When the (11-20) ferroelectric LiNbO3 surface (R3c, No. 161) (7.7 Å film) is calculated with HSE06@PBE, the ionization potential is 8.34 eV.

We ran GGA-PBEsol on the (10-10) surface plane of bromellite (BeO) (4.7 Å film) and found that its ionization potential is 6.91 eV.

We ran HSE on the (11-20) surface of Cd2SSe (P3m1) (4.2 Å film) and found that its ionization potential is 6.60 eV.

When an As substitutional on S in a sheet of GaS (under +1.2% of biaxial strain in its plane, 12.5% As) is calculated with HSE03 (remark: doubtful), the ionization potential is 6.31 eV.

Measurements on MoO3 (Pnma) find an ionisation energy of 9.5 eV. When a two-dimensional (2D) nanosheet of MoO3-II (P21/m, No. 11) (2 layers) is calculated with GGA-PBEsol, the ionization potential is 8.22 eV.

We ran HSEsol on the (100) AuPS4 surface (I-4, No. 82) (6.6 Å film) and found that its ionization potential is 6.92 eV.

When the (11-20) CdZnSe2 surface (P3m1, No. 156) (4.1 Å film) is calculated with GGA-PBE, the ionization potential is 6.00 eV.

We ran HSE06@PBE on the (010) Ge2SiN4 surface (P21/m, No. 11) (6.1 Å film) and found that its ionization potential is 7.01 eV.

When the (001) ZnTa2O6 surface (C2, No. 5) (17.5 Å film) is calculated with GGA-PBE, the ionization potential is 6.00 eV.

We ran PBE+D3 on the (010) AgCuGeSe3 surface (Cm, No. 8) (4.1 Å film) and found that its ionization potential is 4.80 eV.

When the (11-20) GaAlN2 surface (P3m1, No. 156) (6.3 Å film) is calculated with DFT-LDA, the ionization potential is 6.15 eV.

We ran PBE+D3(BJ) on the (11-20) CdZnS2 surface (P3m1, No. 156) (3.9 Å film) and found that its ionization potential is 6.21 eV.

When the (010) Na2PtO2 surface (Immm, No. 71) (4.6 Å film) is calculated with rVV10, the ionization potential is 2.81 eV.

We ran MS2 on a slab cut parallel to the (111) plane of Na2S (about 11 Å thick) and found that its ionization potential is 4.17 eV.

We ran LAK on a slab cut parallel to the (11-20) plane of CdHgTe2 (about 9 Å thick ({110} on the underlying cubic axes)) and found that its ionization potential is 5.20 eV.

We ran GGA-PBE on the (100) GaAl2PAs2 surface (I-4m2, No. 119) (4.0 Å film) and found that its ionization potential is 5.49 eV.

We ran GGA-PBEsol on the (0001) hexagonal Na3Bi surface (P63/mmc, No. 194) (9.6 Å film) and found that its ionization potential is 2.85 eV.

We ran PBE0 on a two-dimensional (2D) nanosheet of SnBiSbSe4 (R3m, No. 160) (1 layer) (remark: doubtful: the step to a band edge, which was taken from another method's bands, may not hold here) and found that its ionization potential is 6.03 eV.

In experiments on SiO2 (amorphous), the ionisation energy is 9.4 eV. We ran GGA-PBEsol on the (100) surface plane of stishovite (SiO2) (8.4 Å film) and found that its ionization potential is 8.66 eV.

When the (11-20) Y2Ni2BiSb surface (R3m, No. 160) (8.9 Å film) is calculated with DFT-LDA, the ionization potential is 3.53 eV.

When SnS2 (P-3m1) is measured, the ionisation energy is 6.44 eV (single crystal, 300 K, slight surface contamination, possible band bending, XPS). When the (110) SnS2 surface (I-42d, No. 122) (8.7 Å film) is calculated with GGA-PBE, the ionization potential is 6.57 eV.

We ran HSE on the (100) surface of CuIn2PS2 (I-4m2) (4.0 Å film) and found that its ionization potential is 5.71 eV.

In the lab, CdS (phase not stated) shows an ionisation energy of 7.26 eV (photothreshold). We ran HSE on the (001) surface of rock-salt CdS (Fm-3m) (5.4 Å film) and found that its ionization potential is 5.84 eV.

We ran GGA-PBE on the (110) zinc blende SiGe surface (7.9 Å film, hydrogen-capped) and found that its ionization potential is 4.62 eV.

In experiments on ZnS (phase not stated), the ionisation energy is 7.5 eV. When the (11-20) 4H-ZnS surface (P63mc, No. 186) (9.6 Å film) is calculated with RPBE, the ionization potential is 6.14 eV.

We ran RPBE+D3 on a (001) film of InI (about 12 Å thick, with Au for the outermost In) and found that its ionization potential is 5.13 eV.

We ran PBE0@PBE on the (010) Mg2CdO3 surface (Immm, No. 71) (4.5 Å film) and found that its ionization potential is 6.64 eV.

We ran SCAN on the (100) NbNO surface (I41md, No. 109) (7.8 Å film) and found that its ionization potential is 6.63 eV.

We ran HSE06@PBE on the (100) InGa2N3 surface (Cmc21, No. 36) (5.0 Å film) and found that its ionization potential is 6.75 eV.

When the (110) TlPbI3 surface (Cmcm, No. 63) (4.4 Å film) is calculated with GGA-PBEsol, the ionization potential is 6.05 eV.

Experiment gives the (001) surface of TiO2 (P42/mnm) an ionisation energy of 7.36 eV (single crystal, (001) face, photoelectron spectroscopy). When the (001) surface of rutile TiO2 (P42/mnm) (4.5 Å film) is calculated with GGA-PBEsol, the ionization potential is 5.46 eV.

When the (11-20) Zn2SSe surface (P3m1, No. 156) (7.8 Å film) is calculated with PBE+D3, the ionization potential is 5.98 eV.